{"compound": "Cl2 Fr2 I3 Nb1 Se1", "space_group": "Cm, #8", "method": "r²SCAN+D3(BJ)-ATM", "remark": "doubtful: it includes the strain energy of another functional's geometry", "heat of formation [eV/atom]": -1.52}
{"compound": "Ba2 Ca3 Mg6 Sr1", "space_group": "C2/m, #12", "method": "r²SCAN", "heat of formation [eV/atom]": -0.03}
{"compound": "Cd1 Pb1 S4 Sn2", "space_group": "P2/m, #10", "method": "r²SCAN", "S-site bond length averaged over the 6 nearest neighbours [Å]": 2.887}
{"compound": "C40 CrSi2", "space_group": "P6222, #180", "system": "under uniaxial strain of -3.6% in the [0001] direction", "method": "r²SCAN", "E(ε) − E(0) [meV atom⁻¹]": 21.22, "uniaxial stress (+ tensile, − compressive) [GPa]": -16.80}
{"compound": "Se2 Te1 Zn3", "space_group": "P3m1, #156", "method": "HSE", "cell volume per atom [A^3/atom]": 25.0}
{"compound": "Si2 V1", "space_group": "Fddd, #70", "system": "under biaxial strain of -1.5% in the (100) plane", "method": "r²SCAN", "cell volume per atom [A^3/atom]": 12.2, "observed": "unstrained Si2 V1 (P6422): volume 12.82 Å³/atom (diffraction)"}
{"compound": "La1 Ni2 Sc1 Sn2", "space_group": "P-3m1, #164", "system": "at 2 gigapascals", "method": "GGA-PBEsol", "density of states within about 0.2 eV of the Fermi energy [states/eV per atom]": 0.478}
{"compound": "Br2 Li1 Rb1", "space_group": "Immm, #71", "method": "r²SCAN", "remark": "without LO-TO splitting", "top zone-centre optical mode [1/cm]": 371}
{"compound": "Mg2 Se4 Te1 Zn3", "space_group": "Imm2, #44", "method": "GGA-PBEsol", "cell volume per atom [A^3/atom]": 25.0}
{"compound": "GaSn3C3N", "space_group": "Pm", "method": "LAK", "remark": "doubtful: it includes the strain energy of another functional's geometry", "heat of formation [eV/atom]": 0.49}
{"compound": "Al3 Cu1 Fe2", "space_group": "P4/mmm, #123", "system": "+1.5% strain along [110], no Poisson relaxation", "method": "GGA-PBEsol", "magnetic moment [μB per atom]": 0.06}
{"compound": "rhombohedral SrUO4", "method": "GGA-PBEsol", "remark": "without LO-TO splitting", "top zone-centre optical mode [1/cm]": 683}
{"compound": "C1 Sn1", "space_group": "Imm2, #44", "method": "DFT-LDA", "lowest Γ-point phonon frequency excluding acoustic modes (imaginary reported as negative) [1/cm]": 105.4}
{"compound": "Cu1 Pd1 Sc2", "space_group": "P4/mmm, #123", "method": "r²SCAN+rVV10", "density of states within about 0.2 eV of the Fermi energy [states/eV per atom]": 0.696, "average electron speed at the Fermi level [10⁵ m/s]": 5.304}
{"compound": "N4 Ta3 V3", "space_group": "P4mm, #99", "method": "r²SCAN", "cell volume per atom [A^3/atom]": 10.9}
{"compound": "KSeO2F", "space_group": "P21/m", "method": "SevenNet-0 (machine-learned potential)", "remark": "without LO-TO splitting", "top zone-centre optical mode [1/cm]": 853}